According to HSEsol, a (10-10) slab of cadmoselite (CdSe) (t_film = 11.1 Å) has an ionization potential of 6.22 eV. In experiments on CdSe (P63mc), the ionisation energy is 6.65 eV. At the PBE+D4 level, a two-dimensional crystal of Sb2Se3 (space group No. 62) (2L) shows an ionization potential of 4.95 eV. Measurements on Sb2Se3 (orthorhombic, Pbnm setting, Pnma) find an ionisation energy of 5.13 eV ((100) face, XPS valence band edge and secondary electron cut-off). At the PBEsol level, a (010)-oriented GaIn3P4 surface (space group No. 8) (t_film = 4.1 Å) shows an ionization potential of 5.45 eV. At the revPBE level, a Ti_Sb center (6-fold site) in a sheet of Bi2S3Sb2Te3 (1 in every 4 substituted) (remark: doubtful) shows an ionization potential of 4.88 eV. At the HSE06@PBE level, a (100)-oriented BaCdFSb surface (space group No. 129) (t_film = 4.6 Å) shows an ionization potential of 3.83 eV. At the PBEsol level, a (11-20)-oriented AlAsGaN surface (space group No. 156) (t_film = 10.6 Å) shows an ionization potential of 4.48 eV. According to HSE06@PBE, a two-dimensional crystal of MoS4Se4W3 (remark: doubtful) has an ionization potential of 5.99 eV. According to PBEsol, a (100)-oriented CaO6SrTi2 surface (space group No. 121) (t_film = 5.5 Å) has an ionization potential of 5.35 eV. At the PBEsol level, a (110)-oriented HfO4Zr surface (space group No. 88) (t_film = 7.1 Å) shows an ionization potential of 5.85 eV. According to PBE, a (10-10)-oriented CSi surface (space group No. 194) (t_film = 4.9 Å) has an ionization potential of 5.79 eV. Experimentally, CSi (cubic, F-43m) has an ionisation energy of 7 eV (photoemission threshold). At the PBEsol level, a sheet of HfSn3Se2S6 shows an ionization potential of 6.37 eV. At the PBE0@PBE level, a (001) slab of chlorargyrite (AgCl) (t_film = 14.0 Å) shows an ionization potential of 7.10 eV. As measured, AgCl (Fm-3m) has an ionisation energy of 6 eV (photoemission threshold). At the HSE06 level, a (100)-oriented BaBiClO2 surface (space group No. 63) (t_film = 5.8 Å) shows an ionization potential of 6.98 eV. According to PBEsol, a (100)-oriented GeO4Si surface (space group No. 31) (t_film = 7.0 Å) has an ionization potential of 6.94 eV. At the PBE level, the (10-11) surface of corundum-type In2O3 (space group R-3c) (6.9 Å film) shows an ionization potential of 7.85 eV. In the lab, In2O3 (Ia-3) shows an ionisation energy of 8.15 eV. At the r2SCAN level, a sheet of In2TeSe shows an ionization potential of 5.44 eV. At the r2SCAN+D4 level, a two-dimensional crystal of AlB3N4 shows an ionization potential of 5.81 eV. According to PBEsol, a (110)-oriented HfO4Ti surface (space group No. 26) (t_film = 7.1 Å) has an ionization potential of 7.60 eV. According to PBE+D3(BJ), a (100)-oriented tetragonal rutile O2Sn surface (t_film = 4.8 Å) has an ionization potential of 8.03 eV. As measured, O2Sn (rutile, P42/mnm) has an ionisation energy of 8.5 eV. According to AM05, a (110)-oriented MgO surface (space group No. 216) (t_film = 9.8 Å) has an ionization potential of 5.23 eV. Experiment gives MgO (Fm-3m) an ionisation energy of 9.1 eV (UPS). At the PBEsol level, a (100)-oriented O6Sr2TiZr surface (space group No. 87) (t_film = 8.4 Å) shows an ionization potential of 6.09 eV. At the PBE level, a (010)-oriented Bi2Sb2Se3Te3 surface (space group No. 8) (t_film = 6.3 Å) shows an ionization potential of 4.80 eV. According to HSE03, a sheet of GaS has an ionization potential of 6.67 eV. According to revPBE+D3(BJ), a (11-20)-oriented CGeSi2 surface (space group No. 160) (t_film = 3.6 Å) has an ionization potential of 5.11 eV. At the revPBE+D3(BJ) level, a (110)-oriented SSeSn surface (space group No. 74) (t_film = 5.3 Å) shows an ionization potential of 5.44 eV. At the PBEsol level, a (100)-oriented MgO5Zn4 surface (space group No. 82) (t_film = 10.8 Å) shows an ionization potential of 5.98 eV. According to LDA, a (11-20)-oriented Al2AsP surface (space group No. 160) (t_film = 13.8 Å) has an ionization potential of 5.65 eV. At the PBE+rVV10L level, a two-dimensional crystal of 1T-HfSe2 (4L) shows an ionization potential of 5.45 eV. According to WC, a (11-20)-oriented ClIK2 surface (space group No. 166) (t_film = 6.8 Å) has an ionization potential of 4.92 eV. According to PBEsol, a (0001) slab of low quartz (O2Si) (t_film = 5.5 Å) has an ionization potential of 8.29 eV. In experiments on O2Si (amorphous), the ionisation energy is 9.4 eV. According to r2SCAN, the (10-10) surface of Cd2SSe (space group P63mc) (11.0 Å film) has an ionization potential of 5.83 eV. According to PBEsol, a (11-20)-oriented CdSeTeZn surface (space group No. 160) (t_film = 4.3 Å) has an ionization potential of 5.56 eV.